Computed values

## Hg2 Se1 Te1 in P3m1, #156
DFT (LDA) results
formation energy: -0.2 eV/atom

## indium monosulfide in C2/m, #12
optB88-vdW results
theoretical smallest direct gap: 1.301 eV
measured: InS (Pnnm): smallest direct gap = 2.44 eV (single crystal, 300 K, optical measurements)

## CaZnO2 in R3m
HSE06@PBE results
theoretical smallest direct gap: 3.277 eV

## rubidium calcium chloride in Pm-3m, #221
MACE-MPA-0 (machine-learned potential) results
volume: 32 Å³/atom

## Mn-Fe-Ni compound MnFeNi6 in P4/mmm, #123, under biaxial strain of +3.6% in the (110) plane
DFT (PBEsol) results
density of states within about 0.2 eV of the Fermi level: 0.764 states/eV per atom
spin polarisation near the Fermi level: -40.44 %
largest spin moment on one atom: 3.310 μB
energy relative to the unstrained cell: 34.91 meV/atom
mean in-plane stress, positive in tension: 13.70 GPa

## zinc telluride in F-43m, #216
PBEsol+D3 results
theoretical band gap: 1.0 eV
measured: band gap = 2.26 eV

## Cd2 Se1 Te1 in R-3m, #166
PET-OMat-S (machine-learned potential) results
volume: 26 Å³/atom

## Ni-Cu compound NiCu in Pm-3m, #221
DFT (LDA) results
remark: doubtful
density of states within about 0.2 eV of the Fermi level: 1.256 states/eV per atom

## In2 P1 Sb1 in R3m, #160
r2SCAN+D3(BJ) results
remark: doubtful: it includes the strain energy of another functional's geometry
formation energy: -0.2 eV/atom

## MgZn3O4 in P3m1, -2% uniaxial strain along [0001]
PBE+D4 results
theoretical smallest direct gap: 1.196 eV
measured: Mg0.25Zn0.75O (alloy, wurtzite, P63mc): band gap = 3.8 eV (film, 300 K, optical absorption)

## Zr-Mo-Mn-Ru compound ZrMoMn2Ru4 in R-3m, #166, under biaxial strain of -0.75% in the (0001) plane
DFT (PBEsol) results
magnetic moment: 1.0 μB/atom

## vanadium nickel silver oxide (V4Ni3AgO12) in C2/m, #12
DFT (r2SCAN) results
magnetic moment: 0.0 μB/atom